Tb(IO3)3 (P21/c): theory against experiment

Volume: calculated: r2SCAN 15.22 Å³/atom | experiment: 15.23 Å³/atom (diffraction)